{"compound": "Hf2IrN2", "space_group": "I4/mmm, No. 139", "method": "r2SCAN", "volume [Å³ per atom]": 12.3}
{"compound": "AlGeP", "space_group": "Imm2", "method": "r²SCAN+rVV10", "volume [Å³ per atom]": 21.3}
{"compound": "CaLa2C", "space_group": "P-3m1, No. 164", "method": "r2SCAN", "volume [Å³ per atom]": 31.8}
{"compound": "Ca16NiSi7O32", "space_group": "Cm, No. 8", "method": "r2SCAN", "volume [Å³ per atom]": 13.8}
{"compound": "Ga7Te10", "space_group": "R32", "method": "r²SCAN+rVV10", "volume [Å³ per atom]": 31.4, "experiment": "volume = 31.10 Å³/atom (diffraction)"}
{"compound": "Ba4Mo3O10", "space_group": "P21, No. 4", "method": "HSE06", "volume [Å³ per atom]": 15.3}
{"compound": "MgHf3N4", "space_group": "C2/m, No. 12", "method": "r2SCAN", "volume [Å³ per atom]": 11.3}
{"compound": "chalcopyrite silver aluminum ditelluride", "method": "r2SCAN", "volume [Å³ per atom]": 30.7, "experiment": "volume = 29.31 Å³/atom (diffraction)"}
{"compound": "Mn24HfSi7O32F16", "space_group": "Cm, No. 8", "method": "r²SCAN+U", "volume [Å³ per atom]": 12.2}
{"compound": "ordered Sr0.875Ca0.125Ta2O6", "space_group": "Cm, No. 8", "method": "r²SCANh", "volume [Å³ per atom]": 13.0}
{"compound": "Mg15CdZn8Se16S8", "space_group": "P1, No. 1", "method": "r²SCANh", "volume [Å³ per atom]": 23.9}
{"compound": "La2Al3Si", "space_group": "Pmm2", "method": "r2SCAN", "volume [Å³ per atom]": 24.3}
{"compound": "Ca3PtAs2", "space_group": "Pnma, No. 62", "method": "r²SCAN+rVV10", "volume [Å³ per atom]": 23.8}
{"compound": "Tm3Al4", "space_group": "Cmcm, No. 63", "method": "r2SCAN", "volume [Å³ per atom]": 22.4}
{"compound": "V9Te8", "space_group": "P1, No. 1", "method": "r2SCAN", "volume [Å³ per atom]": 23.1}
{"compound": "orthorhombic lanthanum gallium oxide", "method": "HSE06", "volume [Å³ per atom]": 11.8, "experiment": "volume = 11.74 Å³/atom (diffraction)"}
{"compound": "KBiTe2", "space_group": "R-3m, No. 166", "method": "r2SCAN", "volume [Å³ per atom]": 37.2}
{"compound": "wallisite (TlPbCuAs2S5)", "method": "r²SCAN+rVV10", "volume [Å³ per atom]": 22.9}
{"compound": "CsSmW2O8", "space_group": "C2/c, No. 15", "method": "r2SCAN", "volume [Å³ per atom]": 14.1}
{"compound": "Ca2MgCu2", "space_group": "C2/c, No. 15", "method": "r²SCAN+rVV10", "volume [Å³ per atom]": 22.8}
{"compound": "ZnAs", "space_group": "Pbca", "method": "r²SCAN+D4", "volume [Å³ per atom]": 19.2, "experiment": "volume = 19.46 Å³/atom (100 K, diffraction)"}
{"compound": "AgRuTe4", "space_group": "P2/m, No. 10", "method": "r2SCAN", "volume [Å³ per atom]": 27.3}
{"compound": "Ca4P2O", "space_group": "I4/mmm", "method": "r2SCAN", "volume [Å³ per atom]": 21.6}
{"compound": "TbHfON", "space_group": "R3m, No. 160", "method": "r2SCAN", "volume [Å³ per atom]": 12.9}